First-principles data

LAK gives Rh2FeSn in I4/mmm, no. 139 a formation energy of -0.35 eV per atom.

BEEF-vdW gives In4(P2S6)3 in P21/c, no. 14 a formation energy of -0.38 eV per atom.

BLYP predicts that rock-salt RbI in Fm-3m, no. 225 (remark: without LO-TO splitting) has a highest-frequency Γ mode without LO–TO splitting of 58 cm^-1. Experimentally, RbI (Fm-3m) has a highest zone-centre phonon of 76 cm⁻¹ (film, far-infrared transmission).

r2SCAN+rVV10 gives Ag5IO6 in R-3c a cohesive energy E_coh of 3.17 eV per atom.

BLYP predicts that Ni3Sn-type Mg0.75Cd0.25 has a length of lattice vector a of 6.408 Å and a c-axis lattice parameter of 5.099 Å. When it is measured, a = 6.306, c = 5.08 Å (DO19).

HSE06+D3 gives monoclinic MoO2 in P21/c, no. 14 a formation energy of -1.86 eV per atom. Experiment gives it a formation enthalpy of -588.9 kJ/mol (298 K).

revPBE gives ZrSiS in P4/nmm a sound velocity, longitudinal of 6.93 km/s, a transverse sound velocity of 4.17 km/s and a Debye temperature (ΘD) of 526 K.

PBE predicts that Sr2SnSe5 in P21212, no. 18 has a calculated bandgap energy of 0.94 eV.

r2SCAN0 gives LuCoC2 in Amm2, no. 38 a formation energy of -0.23 eV per atom.

revTPSS gives bixbyite La2O3 a formation energy of -3.42 eV per atom. Experimentally, La2O3 (A-type, P-3m1) has a formation enthalpy of -1794 kJ/mol.

LDA gives Ca2Fe2O5 in Pnma a polycrystalline shear modulus G of 63.3 GPa, an effective isotropic Young modulus Y of 165 GPa, an orientation-averaged Poisson's ratio of 0.305, a second-order elastic constant C11 of 211 GPa, a second-order elastic constant C12 of 102 GPa and a second-order elastic constant C13 of 80.6 GPa.

revPBE gives KH in Fm-3m, no. 225 a formation energy of -0.15 eV per atom. When it is measured, the formation enthalpy is -57.7 kJ/mol (fcc).

BLYP predicts that perovskite DyFeO3 (remark: 4f moments left out) has a Fe spin magnetic moment ms of 3.53 μ_B.

rev-vdW-DF2 predicts that orthorhombic CrAs has a second-order elastic constant C33 of 163 GPa, a second-order elastic constant C44 of 53.0 GPa and a second-order elastic constant C66 of 120 GPa.

r2SCAN+D4 gives YMnO3 in P63cm, no. 185 a calculated minimum vertical gap between the valence and conduction bands of 1.00 eV. As measured, it has an optical gap of 1.35 eV (powder, absorption edge).

revTPSS gives MAX-phase V2GeC a net magnetic moment μ of 0.00 Bohr magnetons per atom.

BEEF-vdW predicts that Cu3SbSe4 in I-42m, no. 121 has a K0 of 53 GPa.

vdW-DF3-opt2 gives FeBr2 in P-3m1, no. 164 a Fe spin magnetic moment ms of 3.44 μ_B. As measured, it has an ordered moment of 4.4 μB (CdI2 type, for Fe, extrapolated to 0 K).

HLE17 gives KY(TeO3)2 in Pnma, no. 62 (on the r2SCAN structure) a calculated bandgap energy of 3.82 eV.

AM05 gives LiN3 in C2/m a K0 of 30 GPa. Measurements on it find a bulk modulus of 19.1 GPa (equation of state).

PET-OMATPES (a learned potential that was trained on r2SCAN), at its own relaxed structure and not DFT's predicts that MoBr3 in Pmmn (remark: in space group P6_3/mcm) has a formation energy of -0.76 eV per atom. Measurements on MoBr3 (phase not stated) find a formation enthalpy of -283.7 kJ/mol (298.15 K, equilibrium measurements).

revPBE gives antifluorite Na2O a length of lattice vector a of 5.677 Å. In experiments on Na2O (Fm-3m), a = 5.55 Å (295 K).

HSE06 predicts that K2AgVS4 in Fddd, no. 70 has a length of lattice vector a of 5.841 Å, a cell length b of 13.173 Å and a c-axis lattice parameter of 22.537 Å. In the lab, it shows a = 5.807, b = 12.939, c = 22.296 Å (diffraction, on the paper's own axes).

B3LYP gives KBaB5O9 in P21/c a volume of 13.0 Å³/atom. As measured, KBaB5O9 (P21/c) has a volume of 12.29 Å³/atom (296 K, diffraction).